First-principles data

SrC2 (space group Pa-3) | GGA-PBEsol | theoretical least direct gap: 3.63 eV
Ti3Si (space group Pm-3n) | r²SCAN | formation energy: -0.45 eV per atom
Y4InN5 (space group R3m) | r²SCAN | density: 5.93 g/cm³ | energy above competing phases: 124 meV/atom | cohesive energy: 5.75 eV/atom
K2HgSn (space group P63/mmc) | r2SCAN+rVV10 | formation energy: -0.29 eV per atom
V2SiO4 (space group Fd-3m), transition: Néel | r2SCAN fit to orders | mean-field Néel temperature by the fit to orders: 855 K | Curie-Weiss temperature by the fit to orders: -2595 K
LiAg2VO4 (space group I-42m) | r²SCAN | magnetic moment: 0.00 μB per atom
PtSn3O5 (space group Cm) | r2SCAN+rVV10 | formation energy: -1.66 eV per atom
BePdW2O8(114) (space group P42/m) | r²SCAN | ionization energy: 7.58 eV
GdIBr (space group R3m) | r²SCAN (remark: the magnetic order is undecided) | largest atomic moment: 7.36 μB | magnetisation: 0.89 T | lead of parallel spins over the best other order: 0.0 meV per magnetic atom
CdInSbTe(11-20) (space group R3m) | r2SCAN+rVV10 | surface energy: 0.35 J/m²
Nb7C2 (space group C2/m), nonmagnetic calculation | r²SCAN | volume: 15.5 Å³ per atom
RuNbO5 (space group Cc) | r2SCAN+rVV10 | largest atomic moment: 1.10 μB | magnetisation: 0.00 T | lead of parallel spins over the best other order: -215 meV per magnetic atom
Si3As2Se3 (space group P-4) | r2SCAN+rVV10 | magnetic moment: 0.00 μB per atom
NFO (space group C2/m) | r2SCAN+U | shear modulus: 79 GPa | Young's modulus: 208 GPa; vs experiment: NiFe2O4 (Fd-3m): Young's modulus 180 GPa; NiFe2O4 (trevorite, Fd-3m): shear modulus 71.3 GPa (ultrasonic)
LaNbO3 (space group Pbca) | r²SCAN | theoretical least direct gap: 1.61 eV
CsScGeS4 (space group I222) | G₀W₀@r2SCAN, before the exciton | theoretical band gap by G0W0, before the exciton: 4.77 eV
Ag3AlGe2 (space group P3) | r²SCAN | density: 7.27 g/cm³ | energy above competing phases: 90 meV/atom | cohesive energy: 3.28 eV/atom | states at Fermi level: 0.18 per eV per atom
BaNiS2 (space group Cmcm) | r2SCAN+rVV10 | volume: 23.5 Å³ per atom; vs experiment: BaNiS2 (P4/nmm): volume 21.82 Å³/atom (diffraction)
Fe9C2 (space group P321) | r²SCAN | largest atomic moment: 2.62 μB | magnetisation: 2.23 T | size of the spin polarisation at Fermi level: 50 % | lead of parallel spins over the best other order: 50 meV per magnetic atom
lead(II) chloride (space group Fm-3m) | r²SCAN | magnetic moment: 0.00 μB per atom
phosphonium bromide(201) (space group P4/nmm) | r2SCAN+rVV10 | surface energy: 0.35 J/m²
Sr2SnWO6 (space group P-1) | r²SCAN | volume: 15.0 Å³ per atom
LaY2GaO6 (space group Pna21) | r²SCAN | volume: 14.5 Å³ per atom
ZnMo2O5 (space group P21/c) | r²SCAN | density: 6.28 g/cm³ | energy above competing phases: 60 meV/atom | cohesive energy: 5.32 eV/atom | states at Fermi level: 0.12 per eV per atom
ZnSb2Te4 (space group P-3m1) | HSEsol (remark: the crystal is unstable) | energy given off on taking up O2: 4.35 eV per molecule
AgInS2 (space group I41/amd) | r²SCAN | bulk modulus: 67 GPa; vs experiment: AgInS2 (chalcopyrite, I-42d): bulk modulus 54.1 GPa
CoGa2Se3 (space group Pm) | r2SCAN+rVV10 | largest atomic moment: 2.11 μB | magnetisation: 0.16 T | size of the spin polarisation at Fermi level: 61 %
La3Cu2O7 (space group Cmcm) | r2SCAN+U | density: 7.11 g/cm³ | energy above competing phases: 28 meV/atom
SrYMgZr2N5 (space group R3m) | HSE | theoretical least direct gap: 2.18 eV
orthorhombic lanthanum cuprate | r²SCAN | magnetic moment: 0.00 μB per atom
Hf3W6Si10O35 (space group C2) | r2SCAN+U (remark: the magnetic order is undecided) | largest atomic moment: 1.52 μB | magnetisation: 0.11 T | lead of parallel spins over the best other order: -16 meV per magnetic atom
Cr2Ga3Si (space group Cmce) | r²SCAN | formation energy: -0.09 eV per atom